DFT results

[PET-OMat-S (machine-learned potential)] cubic SrF2 (space group Fm-3m) (remark: without LO-TO splitting): highest-frequency Γ mode without LO–TO splitting = 271 cm-1 [experiment: highest zone-centre phonon = 383 cm⁻¹ (fluorite, 300 K)]
[GGA-PBEsol] Pb2TeS (space group R-3m), +3% biaxial strain in the (0001) plane (remark: without LO-TO splitting): highest-frequency Γ mode without LO–TO splitting = 161 cm-1
[PET-OMAD-S (machine-learned potential)] orthorhombic TiTa2NbAl8 (space group Imm2, No. 44) (remark: without LO-TO splitting): highest-frequency Γ mode without LO–TO splitting = 354 cm-1
[MACE-MPA-0 (machine-learned potential)] tetragonal strontium chromate(VI) (space group I4_1/amd, No. 141) (remark: without LO-TO splitting): highest-frequency Γ mode without LO–TO splitting = 891 cm-1 [experiment: SrCrO4 (P21/c): highest zone-centre phonon = 970 cm⁻¹ (single crystal, Raman spectroscopy)]
[MACE-MPA-0 (machine-learned potential)] trigonal Al6P2NAs3 (space group P31m, No. 157) (remark: without LO-TO splitting): highest-frequency Γ mode without LO–TO splitting = 531 cm-1
[PET-MAD-S 1.6 (machine-learned potential)] tetragonal Hf3Nb2C5 (space group I4/mmm, No. 139) (remark: without LO-TO splitting): highest-frequency Γ mode without LO–TO splitting = 631 cm-1
[PBE+D3(BJ)] InAl2As3 (space group P3m1) (remark: without LO-TO splitting): highest-frequency Γ mode without LO–TO splitting = 370 cm-1
[GGA-PBE] Mg3ZnO4 (space group Pm-3m) (remark: without LO-TO splitting): highest-frequency Γ mode without LO–TO splitting = 506 cm-1
[GGA-PBE] cubic barium titanium oxide (remark: without LO-TO splitting): highest-frequency Γ mode without LO–TO splitting = 453 cm-1 [experiment: BaTiO3 (P4mm): highest zone-centre phonon = 515 cm⁻¹ (single crystal, Raman)]
[MACE-MPA-0 (machine-learned potential)] cubic TbZn2Ga (space group Fm-3m, No. 225) (remark: without LO-TO splitting): highest-frequency Γ mode without LO–TO splitting = 148 cm-1
[GGA-PBE] HfNbC2 (space group P4/mmm), +1.5% biaxial strain in the (001) plane (remark: without LO-TO splitting): highest-frequency Γ mode without LO–TO splitting = 621 cm-1
[revPBE] cubic TiGe (space group F-43m, No. 216) (remark: without LO-TO splitting): highest-frequency Γ mode without LO–TO splitting = 238 cm-1
[PET-OMAD-S (machine-learned potential)] tetragonal Ta2S5 (space group I4/mmm, No. 139) (remark: without LO-TO splitting): highest-frequency Γ mode without LO–TO splitting = 528 cm-1
[GGA-PBEsol] ilmenite-type lithium metaarsenate, (0001) biaxial strain, ε = -0.8% (remark: without LO-TO splitting): highest-frequency Γ mode without LO–TO splitting = 721 cm-1
[GGA-PBEsol] cubic caesium bromide (space group Fm-3m, No. 225), same cell size and shape as CsI (remark: without LO-TO splitting): highest-frequency Γ mode without LO–TO splitting = 38 cm-1 [experiment: unstrained CsBr (Pm-3m): highest zone-centre phonon = 76.39 cm⁻¹ (measured phonon dispersion)]
[RPBE] tetragonal LaAl4 (space group I4/mmm, No. 139) (remark: without LO-TO splitting): highest-frequency Γ mode without LO–TO splitting = 367 cm-1
[PBEsol+D3] rhombohedral BiSbSe2Te (space group R3m, No. 160) (remark: without LO-TO splitting): highest-frequency Γ mode without LO–TO splitting = 187 cm-1 [experiment: highest zone-centre phonon = 186.6 cm⁻¹ (5 K, polarised Raman scattering)]
[GGA-PBEsol] fluorite titanium(IV) oxide (remark: without LO-TO splitting): highest-frequency Γ mode without LO–TO splitting = 579 cm-1 [experiment: TiO2 (rutile, P42/mnm): highest zone-centre phonon = 826 cm⁻¹ (Raman-active B2g mode)]
[GGA-PBEsol] cassiterite (tin(IV) oxide), -1% [001] uniaxial strain (remark: without LO-TO splitting): highest-frequency Γ mode without LO–TO splitting = 736 cm-1 [experiment: unstrained SnO2 (rutile, P42/mnm): highest zone-centre phonon = 779.2 cm⁻¹ (powder, Raman)]
[GGA-PBE] hcp palladium (space group P6_3/mmc, No. 194) (remark: without LO-TO splitting): highest-frequency Γ mode without LO–TO splitting = 205 cm-1
[PBE+D3(BJ)] demicheleite-(Cl) (bismuth thiochloride) (space group Pnma, No. 62) (remark: without LO-TO splitting): highest-frequency Γ mode without LO–TO splitting = 294 cm-1
[PET-OMat-S (machine-learned potential)] hexagonal ZrPd6Ge3Si3 (space group P-6m2, No. 187) (remark: without LO-TO splitting): highest-frequency Γ mode without LO–TO splitting = 385 cm-1
[MACE-MPA-0 (machine-learned potential)] Cd2WC2 (space group Imm2) (remark: doubtful: it relaxed to a cell whose proportions differ from the given one's by over 8%; without LO-TO splitting): highest-frequency Γ mode without LO–TO splitting = 514 cm-1
[GGA-PBEsol] monoclinic GaAl5N6 (space group Pm, No. 6) (remark: without LO-TO splitting): highest-frequency Γ mode without LO–TO splitting = 780 cm-1